Simulation summary

GdFeO3 (space group Pnma); r2SCAN+rVV10, under hydrostatic pressure; bulk modulus 196 GPa [measured: bulk modulus = 182 GPa (GdFeO3-type perovskite, isothermal, from high-pressure compression)]
K₂Mg(CO₃)₂ (space group R3̄m); DFT-r2SCAN; C33 64.8 GPa; C44 9.8 GPa; C66 62.7 GPa
orthorhombic PbBr₂, on the r2SCAN+rVV10 structure; HSE06 with spin-orbit coupling; theoretical VBM–CBM gap 3.41 eV [measured: optical gap = 3.97 eV (8 K, polarized reflectance)]
InAs; DFT-PBE; volume per atom 29.6 Å^3/atom [measured: volume = 27.79 Å³/atom (diffraction)]
CoFe2O4 (space group Imma); HSE06+D3 (remark: D3 may have made this false); theoretical E_g^dir 2.13 eV
perovskite CsCaCl₃; r2SCAN0; lattice constant a 5.407 Å [measured: a = 5.399 Å (cubic perovskite, 260 K, neutron powder diffraction)]
CeSi (space group Pnma); MS2; ΔE_f -0.64 eV atom⁻¹
Cs₃Sb₂Br₉ (space group P3̄m1); r2SCAN-L; ΔE_f -1.30 eV atom⁻¹
Ni3S2 (space group R32); DFT-r2SCAN; longitudinal sound velocity 6.05 km/s; transverse sound velocity v_t 3.20 km/s; Debye temperature 450 K
anosovite-type Ta₃N₅; B3LYP; theoretical VBM–CBM gap 2.64 eV
half-Heusler MnIrSn; r2SCAN+D4; lattice constant a 6.118 Å [measured: a = 6.182 Å (diffraction)]
perovskite KMgF₃ (space group Pm3̄m); r2SCAN+D4; static relative permittivity 6.1 [measured: static permittivity = 5.39 (single crystal, infrared reflectivity at room temperature)]
berthierite (FeSb₂S₄); rev-vdW-DF2; magnetic moment 0.00 μ_B/atom
CsSc(SeO3)2 (space group Pnma); revPBE+D3; lattice constant a 17.755 Å; unit-cell parameter b 5.672 Å; c-axis lattice parameter 6.995 Å [measured: a = 17.48, b = 5.604, c = 6.992 Å (298 K, diffraction, on the paper's own axes)]
L12 YPd₃; HSE06+D3; volume per atom 16.2 Å^3/atom [measured: volume = 16.83 Å³/atom (diffraction)]
NiPS₃ (space group C2/m), on the r2SCAN+rVV10 structure; G0W0@r2SCAN; theoretical VBM–CBM gap 2.34 eV [measured: band gap = 1.6 eV]
Na₂Be₄(B₂O₅)(BO₃)₂ (space group P1); DFT (LDA); theoretical VBM–CBM gap 4.97 eV
rocksalt CsH (space group Fm3̄m); BEEF-vdW; volume per atom 34.7 Å^3/atom [measured: volume = 32.40 Å³/atom (diffraction)]
SbF3 (space group Ama2); DFT-r2SCAN; theoretical VBM–CBM gap 5.05 eV [measured: optical gap = 4.3 eV (UV-vis-NIR absorption edge)]
Fe2As (space group P4/nmm); vdW-DF3-opt2, Reuss's bound, as under hydrostatic pressure; bulk modulus 150 GPa [measured: bulk modulus = 168.6 GPa (high-pressure synchrotron X-ray diffraction)]
Tl2SeO4 (space group Pnma); vdW-DF3-opt2; ΔE_f -0.89 eV atom⁻¹ [measured: formation enthalpy = -151 kcal/mol (298 K)]
PbFCl-type SrClF; PBE+D3; volume per atom 19.7 Å^3/atom [measured: volume = 19.74 Å³/atom (diffraction)]
marcasite-type RuSb2 (space group Pnnm); revPBE; theoretical VBM–CBM gap 0.00 eV [measured: band gap = 0.29 eV (marcasite, single crystal, electrical resistivity)]
YCu (space group Pm3̄m); rVV10; ΔE_f -0.28 eV atom⁻¹ [measured: formation enthalpy = -39 kJ/mol]